DFT results

GW (G0W0 from PBE) gives Zn2SeS [P-4m2] a computed electronic band gap of 2.77 eV.
DFT (PBEsol) predicts that CuAl6 [C2/m] has a density of electronic states g(E) within roughly 0.2 eV on either side of the Fermi level of 0.386 states/eV per atom.
SCAN gives the inverse Heusler Mn2CoAl (110) surface (film thickness 6.0 Å) a largest atomic spin magnetic moment of 3.808 μ_B.
DFT (PBEsol) predicts that the As(Fe)^0 defect in FeAs2 [Pnnm] (24-atom simulation cell, Fe-rich chemical potentials) has a defect formation enthalpy ΔH_f of 4.29 eV.
DFT-LDA gives Nb substituting for Zr in cubic BaZrO3 [Pm-3m] (25% Nb) an a-axis length of 4.127 Å, a ⟨d⟩ from the doped site to its 6 NNs of 2.013 Å and a volume change per atom of -1.861 %.
In experiments on AlN (P63mc), the C44 is 118 GPa, the Poisson's ratio is 0.239 (wurtzite), the longitudinal speed of sound is 10570 m/s, the transverse speed of sound is 6280 m/s, or 6.28 km/s (ceramic) and the Debye temperature is 1150 K (298 K). DFT (PBEsol) gives AlN a single-crystal elastic constant C44 of 111.0 GPa, a VRH Poisson's ratio of 0.252, a polycrystalline longitudinal sound velocity of 10.51 km/s, a polycrystalline shear wave velocity of 6.050 km/s and a θ_D^el of 914.6 K.
PW91 predicts that the Ge4SiC3 (11-20) surface [P3m1] (film thickness 8.4 Å) (remark: doubtful: it includes the strain energy of another functional's geometry) has a surface energy σ of 0.75 J m⁻².
DFT (PBEsol) predicts that a (001)-cut slab of ThSb (thickness ~13 Å, Bi replacing the outermost Sb atoms) has a density of electronic states g(E) within roughly 0.2 eV on either side of the Fermi level of 0.777 states/eV per atom.
PET-MAD-S 1.6 (machine-learned potential) predicts that Nb2W2Mo [C2/m] (remark: without LO-TO splitting) has a top zone-centre optical mode of 206 cm⁻¹.
In the lab, SnSe (alpha phase monolayer, staggered black-phosphorus type, Pnma) shows a band gap of 2.12 eV (monolayer, film, 4.2 K, scanning tunneling spectroscopy). DFT-LDA gives an atomically thin sheet of alpha-SnSe (3 ML) a computed electronic band gap of 0.66 eV.
DFT (PBE) gives a neutral C vacancy (site 2 of 2) in Zr5Al2C3 [C2/m] (30-atom cell) a density of electronic states g(E) within roughly 0.4 eV on either side of the Fermi level of 0.427 states/eV per atom.
EAM (force field) predicts that Co3Ag [Pm-3m] has a shear modulus (VRH average) of 52.99 GPa, a VRH Young's modulus of 143.2 GPa, a maximum zone-centre phonon frequency ω_max of the modelled cell of 260.9 cm⁻¹, a mixing energy relative to Ag and Co in the Fm-3m structure of 176.7 meV per atom, a VRH Poisson's ratio of 0.351 and a polycrystalline longitudinal sound velocity of 5.014 km/s.
optB88-vdW predicts that the GaBP2 (11-20) surface [R3m] (film thickness 3.5 Å) has an electron affinity (EA) of 4.01 eV.
PBE+D3(BJ) gives Ge substituting for Ga in In3GaAs2Sb2 [P3m1] (1 in 4) (remark: doubtful) a total spin magnetic moment of the cell of 0.238 μ_B and a largest atomic spin magnetic moment of 0.052 μ_B.
DFT (PBE) gives the V(Mg)^0 defect (site 1 of 2) in Mg4GeSiO8 [P3m1] (relative to the pure elements, supercell of 28 atoms) a defect formation enthalpy ΔH_f of 8.29 eV.
DFT (PBE) gives the RuCoNiCu (100) surface [I-4m2] (film thickness 5.3 Å) (remark: doubtful: it includes the strain energy of another functional's geometry) a surface energy σ of 2.34 J m⁻².